## Bi2Ca2Ba (P-3m1)
SCAN results
remark: doubtful: it includes the strain energy of another functional's geometry
ΔHf: -1.05 eV atom⁻¹

## ZnAgYLa (F-43m)
HSE06 hybrid DFT results
incompressibility: 56 GPa

## RuIrLa4Ca4 (I4/mmm)
mBEEF results
density of electronic states g(E) within roughly 0.4 eV on either side of the Fermi level: 0.908 states/eV per atom

## SnRbSb (R3m)
WC results
remark: doubtful: the gap is so narrow that the bands may be inverted
electron band mass: 0.08 m_e

## Pd4AuSn (C2/m), +1.5% uniaxial strain along [001], other dimensions held
SevenNet-0 (machine-learned potential) results
elastic strain energy: 1.666 meV per atom
stress along the uniaxial loading direction (positive for tension): 2.085 GPa

## Cd2HgZn3Se6 (P3m1)
ωB97X results
calculated minimum direct band gap: 5.408 eV

## ordered In0.2Ga0.4Al0.4As (I-4m2)
MS-B86bl results
calculated band gap: 0.78 eV

## Mo2Ta3 (R-3m)
SevenNet-0 (machine-learned potential) results
remark: without LO-TO splitting
highest Γ-point phonon frequency: 161 cm-1

## MgLaAg2Al (I-4m2), on the lattice of MgLaCu2Al
HSE06 hybrid DFT results
calculated band gap: 0.00 eV

## delta′-NbN (P63/mmc), +0.8% uniaxial strain along [0001]
r2SCAN meta-GGA results
lowest optical-branch frequency at the BZ center (negative for an imaginary mode): 175.6 cm-1
ρph(300 K) in the ab plane: 20.94 uOhm cm
phonon-limited resistivity along the c axis at room temperature: 16.45 uOhm cm
e-ph coupling constant: 0.180
electron mean free path λ (300 K): 15.39 nm
measured: unstrained NbN (Fm-3m): electron–phonon coupling constant 0.906 (by McMillan's formula); unstrained NbN (cubic, Fm-3m): resistivity 58 μΩ cm; unstrained NbN (fcc, Fm-3m): resistivity 78 μΩ cm

## MgHg2ZnSe4 (R3m)
HSE06 hybrid DFT results
remark: without LO-TO splitting
highest Γ-point phonon frequency: 298 cm-1

## Ga2Ir2La (I4/mmm)
MACE-MPA-0 (machine-learned potential) results
remark: without LO-TO splitting
highest Γ-point phonon frequency: 215 cm-1